compound & symmetry & system & theory & remark & result & experimental value \\
\hline
BTe3O3F15 & P63/m & +3% isotropic strain within the (0001) plane & HSE06+D3 & - & calculated lowest direct bandgap 6.472 eV; energy relative to the unstrained structure 0.854 meV per atom; average in-plane stress (tensile positive) 0.840 GPa & - \\
C16H30Si2 & P-1 & - & GGA-PBEsol & - & calculated band gap 3.64 eV & - \\
InAl5P6 & C222 & -0.75% isotropic strain within the (001) plane & HSE06@PBE & - & calculated lowest direct bandgap 2.359 eV & - \\
TaCoRh6 & P4/mmm & - & SevenNet-l3i5 (machine-learned potential) & - & frequency of the lowest Γ-point optical mode (negative values denote imaginary frequencies) 73.32 cm-1 & - \\
BaSrMgS2I2 & Cmcm & - & HSE06 hybrid DFT & - & formation energy from the elements -1.94 eV atom⁻¹ & - \\
germane & I-43m & - & HSE06+D3 & doubtful: two programs disagree under rev-vdW-DF2 & cell length a 5.397 Å & - \\
AgIrS2 & P-3m1 & - & MACE-MPA-0+D3(BJ) (machine-learned potential) & - & elastic constant C11 177.2 GPa; elastic constant C12 88.37 GPa; elastic constant C13 77.33 GPa; elastic constant C33 108.7 GPa; elastic constant C44 -15.15 GPa & - \\
CaCuBi & P63mc & - & HSE06 hybrid DFT & doubtful: it includes the strain energy of another functional's geometry & structural energy difference relative to the P63/mmc form 10.42 meV per atom & - \\
Co4Ru5 & I4/mmm & under uniaxial strain of +2% in the [110] direction & r2SCAN meta-GGA & - & strain averaged over the two transverse directions -0.580 % & - \\
ordered Hf2Fe2CuRhAl0.5In1.5 & Fmm2 & +0.5% isotropic strain within the (001) plane & GGA-PBEsol & - & electronic density of states near the Fermi level (within about 0.4 eV) 0.649 states/eV per atom; maximum local spin moment 1.083 Bohr magnetons; energy relative to the unstrained structure 0.480 meV per atom; average in-plane stress (tensile positive) 1.095 GPa & - \\
C48H20Cl4 & P-1 & - & optB86b-vdW & doubtful: it includes the strain energy of another functional's geometry & formation energy from the elements 0.01 eV atom⁻¹ & - \\
Ca4H6BrCl & C2/m & under uniaxial strain of +3% in the [010] direction & HSE06 hybrid DFT & - & calculated lowest direct bandgap 2.766 eV; energy relative to the unstrained structure 2.441 meV per atom; applied uniaxial stress (σ > 0 for tension) 1.856 GPa & - \\
ordered Sn0.5Si0.5O2 & P4122 & - & OFR2 & - & CBM effective mass 0.55 mₑ & - \\
NaTbSe2 & R-3m & +3% isotropic strain within the (11-20) plane & MACE-MPA-0 (machine-learned potential) & - & energy relative to the unstrained structure 10.52 meV per atom; average in-plane stress (tensile positive) 2.039 GPa & - \\
chlorine & P21/c & - & DD-RSH-CAM & - & calculated lowest direct bandgap 5.172 eV & - \\
Pt2Al3 & P-3m1 & - & HSE06 hybrid DFT & doubtful: it includes the strain energy of another functional's geometry & formation energy from the elements -1.17 eV atom⁻¹ & formation enthalpy = -475 kJ/mol (quoted from the de Boer and Pretorius compilations) \\
Ti2SnS3Se3 & P3m1 & -1.5% uniaxial strain along [1-100], other dimensions held & rev-vdW-DF2 & - & electronic density of states near the Fermi level (within about 0.2 eV) 0.205 states/eV per atom; energy relative to the unstrained structure 2.121 meV per atom; applied uniaxial stress (σ > 0 for tension) -1.865 GPa & - \\
YCd2 & Cmcm & - & r2SCAN meta-GGA & - & formation energy from the elements -0.31 eV atom⁻¹ & - \\
FeAu7 & I4/mmm & - & PBEsol+DMFT & - & maximum long-time d-shell magnetic moment in the paramagnetic phase 2.825 Bohr magnetons; largest instantaneous d-shell magnetic moment 2.890 Bohr magnetons & - \\
Y3Ta2N5O2 & I4/mmm & on the lattice of La3Ta2N5O2 & HSE06 hybrid DFT & - & calculated band gap 1.14 eV & - \\
Hf3InC & Cmcm & - & HSE06 hybrid DFT & doubtful: it includes the strain energy of another functional's geometry & formation energy from the elements -0.64 eV atom⁻¹ & - \\
ScGeBiTe4 & - & sheet, +0.75% biaxial strain in its plane & GW (G0W0@PBEsol) & - & calculated lowest direct bandgap 1.364 eV & - \\
C10H18Br2N4S2Sn & P-1 & under uniaxial strain of -2.4% in the [010] direction & r2SCAN+rVV10 & doubtful: the cells may differ in a second way, such as a distortion that only some of them made, so their differences needn't come from the stated change & direction-averaged hole mass m_h (harmonic mean) 3.470 mₑ & - \\
Ti3Ni5Al2 & P4/mmm & - & SevenNet-0 (machine-learned potential) & - & frequency of the lowest Γ-point optical mode (negative values denote imaginary frequencies) 49.84 cm-1 & - \\
Ti3MnFe2 & P4/mmm & - & PET-OMat-S (machine-learned potential) & - & formation energy from the elements -0.39 eV atom⁻¹ & - \\
tin monosulfide & P63mc & - & mBEEF & - & average volume per atom 31.3 Å^3/atom & SnS (Pnma): volume = 24.31 Å³/atom (diffraction) \\
BaSrBi4O12 & C2/m & +1.6% biaxial strain in the (001) plane & GGA-PBEsol & doubtful & direction-averaged hole mass m_h (harmonic mean) 4.009 mₑ & - \\
cesium bromide & Pm-3m & lattice parameters set to TlBr values & GLLB-SC & - & CBM effective mass 0.48 mₑ & - \\
ordered ZnGeP0.5As1.5 & Amm2 & - & PET-OMat-S (machine-learned potential) & - & formation energy from the elements -0.11 eV atom⁻¹ & - \\
rocksalt cadmium telluride & Fm-3m & -0.75% isotropic strain within the (110) plane & HSE06 hybrid DFT & - & electronic density of states near the Fermi level (within about 0.2 eV) 0.319 states/eV per atom; ⟨v_F⟩ 5.223 10⁵ m/s; energy relative to the unstrained structure 1.043 meV per atom; average in-plane stress (tensile positive) -0.668 GPa & - \\
Hf3WSi2C6 & P3m1 & - & r2SCAN meta-GGA & - & electronic density of states near the Fermi level (within about 0.4 eV) 0.309 states/eV per atom & - \\
Pd6Cu2B & Fm-3m & lattice parameters set to Pd6Ag2B values & SCAN & - & electronic density of states near the Fermi level (within about 0.2 eV) 0.496 states/eV per atom & - \\